At the PET-OMAD-S (machine-learned potential) level, Mg2CdSbCl3 in P4/mmm (on the lattice of Mg2CdAsCl3) shows a bulk modulus B of 74 GPa. At the HSE06@PBE level, beta-strontium carbodiimide shows a calculated minimum direct band gap of 5.341 eV. At the MACE-MPA-0 (machine-learned potential) level, Mg2CdZn5O8 in Cm (-1% biaxial strain in the (001) plane) shows an E_strained − E_unstrained of 1.193 meV/atom and a mean in-plane normal stress in the tension-positive convention of -1.499 GPa. At the TPSS level, LaPd2As2 in I4/mmm shows a DOS within ~0.2 eV of EF of 0.324 states/eV per atom. At the r²SCAN level, 8H-zinc monosulfide in P63mc (+4.5% uniaxial strain along [0001]) shows an average volume per atom of 20.1 Å³ per atom. As measured, unstrained ZnS (8-layer polytype, P63mc) has a volume of 19.71 Å³/atom (diffraction). According to PET-OMat-S (machine-learned potential), PtNi3Ge4 in Pm has an average volume per atom of 14.5 Å³ per atom. At the LDA level, CoCdSb2S2 in Pm (-1% biaxial strain in the (001) plane) shows a DOS within ~0.2 eV of EF of 0.257 states/eV per atom, an E_strained − E_unstrained of 1.889 meV/atom and a mean in-plane normal stress in the tension-positive convention of -1.432 GPa. According to r²SCAN, h-scandium(III) nitride in P63/mmc has a lowest optical phonon frequency at Γ (imaginary shown as negative) of 263.2 cm-1, a ⟨ε∞⟩ of 6.968 and a long-wavelength index of refraction (isotropic average) of 2.640. Experimentally, ScN (Fm-3m) has an electronic permittivity of 8.3 (film, spectroscopic ellipsometry) and a refractive index of 2.46. According to GW (G0W0 from PBE), Al2AsSb in Pmn21 has a calculated minimum direct band gap of 1.369 eV. At the PBE level, TaNbBi2 in Imm2 shows a formation energy from the elements of 0.47 eV atom⁻¹. According to PBE, LaMnC2 in P41 has a lattice constant a of 3.928 Å and a length of lattice vector c of 14.84 Å. According to GW (G0W0 from PBE), HfGeO4 in Cmmm (+2% biaxial strain in the (001) plane) has a calculated electronic band gap of 3.41 eV. According to SevenNet-0 (machine-learned potential), HfTi2Nb3N6 in C2/m (remark: without LO-TO splitting) has a highest Γ-point phonon frequency of 564 cm-1. According to RPBE, Pt2GeSi in P21/m has a DOS within ~0.2 eV of EF of 0.263 states/eV per atom. At the SevenNet-l3i5 (machine-learned potential) level, NbTi3O8 in P2/m shows an average volume per atom of 11.1 Å³ per atom. At the CHGNet 0.3.0 (machine-learned potential) level, CaZnO2 in P3m1 (at 0.5 GPa) shows an average volume per atom of 15.1 Å³ per atom. At the SevenNet-l3i5 (machine-learned potential) level, Fe2CoNi in Pmma shows a lowest optical phonon frequency at Γ (imaginary shown as negative) of 49.67 cm-1. According to PBE, Ba4SrZr5O15 in Cmmm has a density ρ of 5.907 g cm⁻³, a mean NN distance of 2.276 Å, a lattice constant a of 5.965 Å, a unit-cell parameter b of 29.80 Å, a length of lattice vector c of 4.216 Å and a ⟨dNN⟩ (Sr site, 12-fold coordination) of 2.958 Å. According to optB86b-vdW, eta-MgZn2 in P63/mmc has a calculated electronic band gap of 0.00 eV. When it is measured, the band gap is 0 eV (metallic, no gap). According to GW (G0W0 from LDA), wurtzite InP in P63mc has a calculated electronic band gap of 1.28 eV. In the lab, InP (P63mc) shows a band gap of 1.42 eV (nanostructure, 300 K, photoluminescence). At the PBE level, K4ZnP2 in R-3m (+1.5% shear strain between [0001] and [1-100]) shows an E_strained − E_unstrained of 0.126 meV/atom and a τ of 0.076 GPa. At the LDA level, cadmium dichloride in R-3m (+1% biaxial strain in the (0001) plane) shows an E_strained − E_unstrained of 1.006 meV/atom and a mean in-plane normal stress in the tension-positive convention of 0.681 GPa. According to PBEsol, Ta3N5 in Cmcm (-3% biaxial strain in the (001) plane) has a directionally averaged hole effective mass (harmonic mean) of 0.501 mₑ, an E_strained − E_unstrained of 38.36 meV/atom and a mean in-plane normal stress in the tension-positive convention of -16.24 GPa. At the PBE level, Pb2TiSnO6 in P4/mmm (remark: doubtful: it includes the strain energy of another functional's geometry) shows a formation energy from the elements of -1.84 eV atom⁻¹. According to r²SCAN, Ta3Al5 in Pmmm (+1.5% shear strain between [010] and [001]) has a mean NN distance of 2.756 Å, a shortest Al–X distance (X in the first shell) of 2.720 Å and a maximum first-shell bond length around aluminum of 3.017 Å. At the LDA level, CdP2SnS6 in R-3 (R-3 order with 100% unlike pairs) shows a directionally averaged hole effective mass (harmonic mean) of 1.063 mₑ. According to PBE, PdFe in P4/mmm (on the lattice of NiFe) has a DOS within ~0.2 eV of EF of 0.538 states/eV per atom, a Fermi-surface average of vF of 5.388 10⁵ m/s, an electron spin polarization in an energy window around EF of -34.21 % and a maximum local spin moment of 2.661 μB. As measured, unstrained PdFe (disordered fcc, Fm-3m) has an ordered moment of 2.85 μB (for Fe, atomically disordered, neutron diffraction). According to CHGNet 0.3.0 (machine-learned potential), InNbS4 in Cmmm (at 2 GPa) has an average volume per atom of 22.5 Å³ per atom. At the PBEsol level, triiron tetrasulfide in Fd-3m shows a density ρ of 4.898 g cm⁻³, a mean NN distance of 2.145 Å, a lattice constant a of 9.292 Å and a ⟨dNN⟩ (S site, 4-fold coordination) of 2.231 Å. Experiment gives Fe3S4 (greigite, Fd-3m) a density of 4.08 g/cm³. At the HSEsol level, GeSb2Se4 in R3m (remark: doubtful: the step to a band edge, which was taken from another method's bands, may not hold here) shows a calculated electronic band gap of 0.16 eV. At the PBE level, LiFeS2O8 in C2/m (+1.5% biaxial strain in the (100) plane) shows a maximum local spin moment of 4.013 μB. Experimentally, unstrained LiFeS2O8 (P21/c) has an ordered moment of 4.33 μB (for Fe, 1.85 K, neutron powder diffraction). According to r2SCAN+D3(BJ), NaCaSb in P4/nmm has a calculated electronic band gap of 1.33 eV.